First-principles data

Ag2 Al1 Li1 Sc4 [R3̄m] by r2SCAN meta-GGA => density 4.446 g/cm³, mean distance to the nearest neighbour 2.941 Å, lattice constant a 4.831 Å, lattice constant c 23.81 Å, mean distance from the Li site to its 8 nearest neighbours 2.985 Å
Bi1 In1 S3 [Cmc2₁] by r²SCAN+D3(BJ) => hole mass (harmonic mean over directions) 0.754 m_e, median energy of the optical transitions 4.507 eV
BaCuCrAs2 [I-4m2], spins parallel by DFT (PBEsol) => calculated band gap 0.00 eV
Ge5 Se3 Sn2 Te4 [Cm], +2% (100) biaxial strain by DFT (PBEsol) => volume 27.4 Å³/atom
Fe2Co2Cu5Au3 [Cm], -1% biaxial strain in the (001) plane by EAM (force field) => volume 12.9 Å³/atom
Nb4Ta3Mo2 [P-3m1], at 8 GPa by HSE06 hybrid DFT => volume 16.6 Å³/atom
Au5 Ge1 Zn4 [P4/mmm] by DFT (PBEsol) => energy of formation -0.15 eV/atom
Fe6 Ge6 Hf1 [P6/mmm], -2.4% (101̄0) biaxial strain by SCAN => density of states within about 0.4 eV of the Fermi level 0.539 states/eV per atom, spin polarisation near the Fermi level -18.52 %, largest spin moment on one atom 2.184 μB; vs experiment: unstrained Fe6 Ge6 Hf1 (P6/mmm): ordered moment = 1.9 μB (for Fe, powder neutron diffraction at low temperature)